First-principles data

compound, symmetry, case, experiment, functional, remark, result
Zr2ZnC, -, "(001) slab, about 9 Å thick (on the ordered crystal's own axes), with Li for the outermost Zn", -, r²SCAN, -, N(E) within ~0.2 eV of E_F 0.782 states/eV per atom
ZrSn2S2Se4, "C2/m, monoclinic", "atomically thin sheet, 2 layers", -, HSE06+D3, -, valence band maximum below the vacuum level 6.49 eV
(11-20)-oriented Sr2PdCuAs2 surface, "P-6m2, hexagonal", 4.2 Å film, -, HSEsol, doubtful, N(E) within ~0.2 eV of E_F 0.476 states/eV per atom
La3Pd6Zn2Al, -, "(10-10) slab, about 10 Å thick (on the ordered crystal's own axes), with Sc for the outermost La", -, r²SCAN, "doubtful: the cells may differ in a second way, such as a distortion that only some of them made, so their differences needn't come from the stated change", N(E) within ~0.2 eV of E_F 0.438 states/eV per atom
wolframite-type FeMoO4, -, -, -, HSE06, -, maximum site-projected spin moment 4.060 μ_B
(010)-oriented AuAsTe surface, "P-1, triclinic", 10.7 Å film, -, PBEsol, -, N(E) within ~0.2 eV of E_F 0.325 states/eV per atom
hexagonal La2O3, "P-3m1, trigonal", -, La2O3 (Ia-3): volume = 18.62 Å³/atom (diffraction), SevenNet-0 (machine-learned potential), -, volume per atom 16.6 Å^3/atom
LiO, "P42/mnm, tetragonal", "neutral H interstitial (H(i)), 32-atom cell", -, AM05, doubtful, net spin magnetization integrated over the cell 0.000 μ_B; maximum site-projected spin moment 0.000 μ_B